Simulation summary

PBEsol run on tetragonal potassium magnesium chromium fluoride K₂MgCrF₆ (space group I4/mmm, no. 139), at a pressure of 5 GPa finished: highest spin moment of any atom = 3.442 Bohr magnetons
r2SCAN run on rhombohedral lithium cadmium manganese oxide Li₂CdMn₃O₈ (space group R-3m, no. 166), (11-20) plane strained biaxially by +3% finished: highest spin moment of any atom = 2.629 Bohr magnetons
HSE06 run on tetragonal strontium titanium ruthenium oxide Sr₂TiRuO₆ (space group P4/mmm, no. 123) finished: highest spin moment of any atom = 1.434 Bohr magnetons
r2SCAN run on orthorhombic Mn₄NaO₇Sb (space group Cmc2₁, no. 36) finished: highest spin moment of any atom = 4.440 Bohr magnetons
PBE run on orthorhombic zirconium vanadium oxide Zr₁₁VO₂₄ (space group Pmm2, no. 25), (001) plane strained biaxially by +3% finished: highest spin moment of any atom = 0.724 Bohr magnetons, energy difference ΔE with respect to the unstrained lattice = 29.52 meV/atom, mean in-plane stress (negative in compression) = 13.09 GPa
PBE+U run on orthorhombic Eu₄GeSi₃Sn₂ (space group Amm2, no. 38) finished: highest spin moment of any atom = 6.730 Bohr magnetons
PBE run on Li2MnF6 (space group P-31c) finished: highest spin moment of any atom = 2.690 Bohr magnetons
r2SCAN run on monoclinic barium lutetium nickel oxide BaLu₂Ni₂O₇ (space group C2/m, no. 12) finished: highest spin moment of any atom = 1.070 Bohr magnetons
PBEsol run on rhombohedral cesium manganese chloride CsMnCl₃ (space group R3m, no. 160) finished: highest spin moment of any atom = 4.252 Bohr magnetons
PBEsol run on rhombohedral GdNaSSe (space group R3m, no. 160), (0001) plane strained biaxially by +1.5% finished: highest spin moment of any atom = 6.773 Bohr magnetons, energy difference ΔE with respect to the unstrained lattice = 3.212 meV/atom, mean in-plane stress (negative in compression) = 1.482 GPa
PBE run on Sc3NiB4 (space group Immm) finished: highest spin moment of any atom = 0.000 Bohr magnetons
r2SCAN run on Tl2CrO3 (space group Cmcm) finished: highest spin moment of any atom = 2.020 Bohr magnetons
PBE+U run on Co2AgP2O8 (space group P21/c) finished: highest spin moment of any atom = 2.760 Bohr magnetons
r2SCAN run on Mn2AlO5 (space group Cmcm) finished: highest spin moment of any atom = 3.450 Bohr magnetons
PBEsol run on monoclinic titanium iridium bromide TiIrBr₆ (space group C2, no. 5) finished: highest spin moment of any atom = 1.041 Bohr magnetons
rVV10 run on FeC2N2S2 (space group P-1), +0.8% biaxial strain in the (001) plane finished: highest spin moment of any atom = 1.592 Bohr magnetons, energy difference ΔE with respect to the unstrained lattice = 0.687 meV/atom, mean in-plane stress (negative in compression) = 0.903 GPa; vs experiment: unstrained FeC2N2S2 (C2/m): ordered moment 4.95 μB (for Fe, 10 K, neutron powder diffraction)
PBE run on trigonal manganese bismuth bromide Mn₂BiBr (space group P3m1, no. 156), fixed Mn₂BiCl cell finished: highest spin moment of any atom = 3.887 Bohr magnetons
PBE+U run on V4Sb2O9 (space group Pbam) finished: highest spin moment of any atom = 1.910 Bohr magnetons
PBE+U run on K2NiZnF6 (space group P4/mmm) finished: highest spin moment of any atom = 1.830 Bohr magnetons
PBE+D3(BJ) run on orthorhombic Cl₃I₃Ti₂ (space group Amm2, no. 38), +1% [100] uniaxial strain finished: highest spin moment of any atom = 0.136 Bohr magnetons, energy difference ΔE with respect to the unstrained lattice = 0.258 meV/atom, uniaxial stress σ (positive in tension) = 0.558 GPa
PBEsol run on EuIn2Al2 (space group Imm2) finished: highest spin moment of any atom = 6.597 Bohr magnetons
PBEsol run on cubic magnesium copper aluminum oxide MgCuAl₄O₈ (space group F-43m, no. 216), +2% [001] uniaxial strain, lateral dimensions fixed finished: highest spin moment of any atom = 0.606 Bohr magnetons, energy difference ΔE with respect to the unstrained lattice = 2.591 meV/atom, uniaxial stress σ (positive in tension) = 4.908 GPa
r2SCAN run on rhombohedral magnesium nickel zinc oxide MgNi₃Zn₃O₈ (space group R-3m, no. 166) finished: highest spin moment of any atom = 1.350 Bohr magnetons
HSE06 run on orthorhombic sodium iron fluoride NaFeF₃ (space group Cmcm, no. 63) finished: highest spin moment of any atom = 3.745 Bohr magnetons; vs experiment: NaFeF3 (Pnma): ordered moment 4.246 μB (for Fe, 2 K, neutron powder diffraction)